First-principles data

PBE gives SnTeO$_4$ in Cmmm, no. 65 a calculated E$_g$^dir of 1.801 eV.
optB88-vdW gives defect chalcopyrite ZnGa$_2$Se$_4$ (+1.5% shear strain between [110] and [001]) an electron effective mass of 0.12 mₑ.
r²SCAN gives ilmenite-type MnGeO$_3$ (at 20 GPa) a direction-averaged hole mass m$_h$ (harmonic mean) of 2.627 mₑ and a highest spin moment of any atom of 4.464 μB. Experiment gives MnGeO3 (R-3) an ordered moment of 4.6 μB (for Mn, at 4.2 K, by neutron diffraction, on a powder).
PBE+D3(BJ) predicts that In4Ga4SSe7 in Pm (+2.4% uniaxial strain along [010]) has a ΔE vs. the undeformed cell of 2.911 meV/atom and a uniaxial stress (tension positive) of 1.484 GPa.
RPBE predicts that ordered VTa$_{0.5}$Nb$_{0.5}$O$_4$ in Imm2, no. 44 (no spin) has an average DOS within approximately ±0.4 eV of the Fermi level of 0.565 states/eV per atom.
GW (G₀W₀@PBE) gives CuAu-ordered GaAs$_{0.5}$P$_{0.5}$ a calculated VBM–CBM gap of 1.29 eV. When GaAs0.5P0.5 (alloy, F-43m) is measured, the band gap is 2.0 eV (300 K).
PBE gives YCu in Pm-3m an average DOS within approximately ±0.2 eV of the Fermi level of 0.597 states/eV per atom and a mean magnitude of the group velocity on the Fermi surface of 5.738 10⁵ m/s.
rSCAN gives CuAlTe$_2$ in R$\bar{3}$m, no. 166 an average DOS within approximately ±0.2 eV of the Fermi level of 0.398 states/eV per atom and a mean magnitude of the group velocity on the Fermi surface of 5.730 10⁵ m/s.